Calculated properties

Ge2ZrNbO6 (Amm2) by r2SCAN => density of states N(E) averaged over approximately EF ± 0.2 eV 0.344 states/eV per atom
hcp nickel, ε_biax = +3% in the (0001) plane, all other strains zero by PBE => density of states N(E) averaged over approximately EF ± 0.2 eV 2.127 states/eV per atom, spin polarisation in the vicinity of the Fermi level -83.92 %, largest local magnetic moment (spin contribution) 0.703 μ_B; vs expt.: unstrained Ni (Fm-3m): ordered moment = 0.62 μB (for Ni, neutron scattering)
rhombohedral dimolybdenum nitride (Mo2N) (R-3m), ε_biax = -2.25% in the (0001) plane, all other strains zero by PBEsol => density of states N(E) averaged over approximately EF ± 0.2 eV 0.545 states/eV per atom, ⟨vF⟩ 4.218 10⁵ m/s
tetragonal CoGeNiSi (P4mm) by PBE (remark: doubtful) => density of states N(E) averaged over approximately EF ± 0.2 eV 0.528 states/eV per atom
trigonal Ge2PbSi (P3m1) by r2SCAN+rVV10 => density of states N(E) averaged over approximately EF ± 0.2 eV 0.102 states/eV per atom
hexagonal Mg3Si2Y (P6/mmm) by PBE => density of states N(E) averaged over approximately EF ± 0.2 eV 0.481 states/eV per atom
SrLiMnAs2 (I-4m2) by PBEsol => density of states N(E) averaged over approximately EF ± 0.2 eV 0.342 states/eV per atom, spin polarisation in the vicinity of the Fermi level 14.58 %, largest local magnetic moment (spin contribution) 3.465 μ_B
cubic KLaNbO6Pb (F-43m), under an applied pressure of 2.5 GPa by PBEsol (remark: doubtful: the average over energy may be far from the value at the Fermi level itself, and can even change the other way) => density of states N(E) averaged over approximately EF ± 0.2 eV 0.297 states/eV per atom
tetragonal AlBa2Se6Ta (P4/mmm) by PBE => density of states N(E) averaged over approximately EF ± 0.2 eV 0.221 states/eV per atom
rhombohedral ClK2PRb2 (R-3m) by PBE+SOC (remark: doubtful) => density of states N(E) averaged over approximately EF ± 0.2 eV 0.183 states/eV per atom
MoVS4 (P-6m2), +3% biaxial strain in the (0001) plane, other dimensions held by rev-vdW-DF2 => density of states N(E) averaged over approximately EF ± 0.2 eV 0.320 states/eV per atom, spin polarisation in the vicinity of the Fermi level -50.87 %, largest local magnetic moment (spin contribution) 0.737 μ_B, E_strain 22.89 meV/atom, average in-plane normal stress (+ tensile, − compressive) 6.805 GPa
cubic Ni2PbZn (Fm-3m) by PBE => density of states N(E) averaged over approximately EF ± 0.2 eV 0.540 states/eV per atom, ⟨vF⟩ 5.988 10⁵ m/s